## monoclinic NaScAl4 [Pm, no. 6]
PET-MAD-S 1.6 (machine-learned potential) results
volume: 19.4 Å³/atom

## cubic Cu3Si4O12 [Im-3, no. 204]
SevenNet-l3i5 (machine-learned potential) results
volume: 8.5 Å³/atom

## rhombohedral Zr5Al2C3 [R-3m, no. 166], +1% biaxial strain in the (0001) plane, other dimensions held
PET-MAD-S 1.6 (machine-learned potential) results
energy relative to the unstrained cell: 3.613 meV/atom
mean in-plane stress, positive in tension: 3.409 GPa

## zinc-blende ZnSe [F-43m], -4.5% biaxial strain in the (001) plane, other dimensions held
PBE results
remark: without LO-TO splitting
highest zone-center phonon frequency: 231 cm-1
expt.: unstrained ZnSe (zinc blende, F-43m): highest zone-centre phonon 205 cm⁻¹ (powder, 300 K, Raman scattering)

## NaLiB2F8 [Amm2]
PET-MAD-S 1.6 (machine-learned potential) results
volume: 10.9 Å³/atom

## Ta2MnFe [P4/mmm]
r2SCAN results
remark: doubtful: it includes the strain energy of another functional's geometry
formation energy: -0.07 eV/atom

## rhombohedral LiAsF6 [R-3, no. 148]
r²SCAN+rVV10+SOC results
formation energy: -2.52 eV/atom

## ScBi2FeO6 [R3], +2% biaxial strain in the (0001) plane
PET-OMat-S (machine-learned potential) results
remark: not the ground state
energy relative to the unstrained cell: 8.965 meV/atom
mean in-plane stress, positive in tension: 5.106 GPa